Simulation summary

Q: What does PBE+D3(BJ) give for the gallium phosphide (110) surface (film thickness 15.4 Å)?
A: The electron affinity χ is 4.1 eV.
Experiment gives it an electron affinity of 3.74 eV ((110) face, photoemission ionisation energy less the band gap).